CdSiN2 (#122); PET-MAD-S 1.6+D3(BJ) (machine-learned potential) (remark: without LO-TO splitting); highest zone-center phonon 925 cm-1
YAu2Ge2 (I4/mmm), at 3 GPa; DFT (PBEsol) (remark: without LO-TO splitting); highest zone-center phonon 304 cm-1
Zr4FeNi intermetallic (#123); r2SCAN meta-GGA (remark: without LO-TO splitting); highest zone-center phonon 212 cm-1
BaAuBSe3 (#12), at 6 GPa; MACE-MPA-0 (machine-learned potential) (remark: without LO-TO splitting); highest zone-center phonon 721 cm-1
AgSn2Te3 (silver tin telluride) (#71); PET-MAD-S 1.6 (machine-learned potential) (remark: without LO-TO splitting); highest zone-center phonon 111 cm-1
RbIBr2 (#194); SevenNet-l3i5 (machine-learned potential) (remark: without LO-TO splitting); highest zone-center phonon 183 cm-1
BaLaS2F (#129), +1% biaxial strain in the (100) plane, other dimensions held; revPBE0 (remark: without LO-TO splitting); highest zone-center phonon 368 cm-1
YVO4 (I41/amd); DFT (PBEsol) (remark: without LO-TO splitting); highest zone-center phonon 902 cm-1 [expt.: highest zone-centre phonon = 891 cm⁻¹ (powder, FT-Raman)]
ZnCd2Al2Se6 (zinc cadmium aluminum selenide) (#1); r2SCAN meta-GGA (remark: without LO-TO splitting); highest zone-center phonon 358 cm-1
ScHf4Ti (Amm2), -2.4% biaxial strain in the (100) plane; DFT (PBEsol) (remark: without LO-TO splitting); highest zone-center phonon 240 cm-1
ordered ZnGa0.5Al0.5 (#12), at 12 GPa; DFT (PBEsol) (remark: without LO-TO splitting); highest zone-center phonon 320 cm-1
zinc blende ZnS (#216), +2.25% shear strain between [110] and [001]; r2SCAN meta-GGA (remark: without LO-TO splitting); highest zone-center phonon 276 cm-1 [expt.: unstrained ZnS (F-43m): highest zone-centre phonon = 277 cm⁻¹ (Raman scattering at room temperature)]
NbSi5C6 (#156); PET-MAD-S 1.6 (machine-learned potential) (remark: without LO-TO splitting); highest zone-center phonon 881 cm-1
SnZn3SSe3 (#156); r2SCAN meta-GGA (remark: without LO-TO splitting); highest zone-center phonon 272 cm-1
TiNbPtAl5 intermetallic (#25); PET-OMat-S (machine-learned potential) (remark: without LO-TO splitting); highest zone-center phonon 364 cm-1
Fe5Ga intermetallic (#65), -1.6% biaxial strain in the (001) plane; r2SCAN meta-GGA (remark: without LO-TO splitting); highest zone-center phonon 310 cm-1
Ba2GeO4 (#139), +2% uniaxial strain along [001]; DFT-LDA (remark: without LO-TO splitting); highest zone-center phonon 525 cm-1
ordered Hg0.75Zn0.25Te (#38), at 1 GPa; DFT (PBEsol) (remark: without LO-TO splitting); highest zone-center phonon 170 cm-1
Sc2Zr2Cd intermetallic (#139); MACE-MPA-0 (machine-learned potential) (remark: without LO-TO splitting); highest zone-center phonon 169 cm-1
Ti4ZnInO2 (titanium zinc indium oxide) (#187), +1.2% biaxial strain in the (10-10) plane; r2SCAN meta-GGA (remark: without LO-TO splitting); highest zone-center phonon 472 cm-1
LiAgPb2Cl6 (lithium silver lead chloride) (#146); DFT (PBEsol) (remark: without LO-TO splitting); highest zone-center phonon 229 cm-1
Cs3TaS2Se2 (Fmm2), +2% biaxial strain in the (001) plane; MACE-MPA-0 (machine-learned potential) (remark: without LO-TO splitting); highest zone-center phonon 402 cm-1
Mg2Sn3 intermetallic (#166), on the lattice of Mg2In3; DFT (PBEsol) (remark: without LO-TO splitting); highest zone-center phonon 244 cm-1
Hf2Ti2CN (#65); PET-OMAD-S (machine-learned potential) (remark: without LO-TO splitting); highest zone-center phonon 647 cm-1
ordered Ga0.5Al1.5PBi (#160), -0.75% biaxial strain in the (0001) plane; r2SCAN meta-GGA (remark: without LO-TO splitting); highest zone-center phonon 427 cm-1
Mn2Fe2Ni intermetallic (#107), +1% uniaxial strain along [001]; r2SCAN meta-GGA (remark: without LO-TO splitting); highest zone-center phonon 297 cm-1
ZrV3C4 (zirconium vanadium carbide) (#221); DFT (PBEsol) (remark: without LO-TO splitting); highest zone-center phonon 804 cm-1
IrAgCuGa intermetallic (#216); HSE06 hybrid DFT (remark: without LO-TO splitting); highest zone-center phonon 193 cm-1
CdAlSbSe (#160), -2% biaxial strain in the (0001) plane; CAM-B3LYP (remark: without LO-TO splitting); highest zone-center phonon 352 cm-1
Ni2Al intermetallic (#227), on the lattice of Ni2In; DFT (PBEsol) (remark: without LO-TO splitting); highest zone-center phonon 333 cm-1
PtSiP2 (#115); DFT-LDA (remark: without LO-TO splitting); highest zone-center phonon 518 cm-1
ordered In0.25Al0.75P0.75As0.25 (#156), on the lattice of InGa3P3As; HISS (remark: without LO-TO splitting); highest zone-center phonon 477 cm-1